Simulation summary

According to HSE06+D3, C7H8Cl2O4 (C2) (at 4 GPa) has a volume of 9.3 Å³ per atom. In the lab, C7H8Cl2O4 (C2) at ambient pressure shows a volume of 11.42 Å³/atom (100 K, diffraction).
According to MACE-MPA-0 (machine-learned potential), GeTa4C4Sn (I-4) (remark: doubtful: it relaxed to a cell whose proportions differ from the given one's by over 8%) has a volume of 16.2 Å³ per atom.